Simulation summary

C5H10N2O in Cc by r2SCAN+rVV10 -> calculated VBM–CBM gap 4.66 eV
tetragonal YOF in P4/nmm by hybrid DFT (HSE06) -> calculated VBM–CBM gap 6.45 eV; vs observed: YOF (R-3m): band gap = 7.2 eV (powder)